Within PET-OMat (a learned potential that was trained on PBE), at its own relaxed structure and not DFT's, B2 ScCu in Pm-3m is found to have an E_f of -0.28 eV per atom.

anatase TiO2 in I41/amd was studied in BLYP (remark: without LO-TO splitting), where its maximum zone-center phonon frequency (no LO-TO splitting) equals 590 1/cm. Experimentally, it has a highest zone-centre phonon of 639 cm⁻¹ (anatase, powder, Raman).

Within DFT (r2SCAN), TiOBr in Pmmn is found to have an E_f of -2.41 eV per atom.

Within DFT (r2SCAN), IrAs3 in Im-3 is found to have a bulk modulus of 144 GPa. Experimentally, it has a bulk modulus of 150 GPa (skutterudite).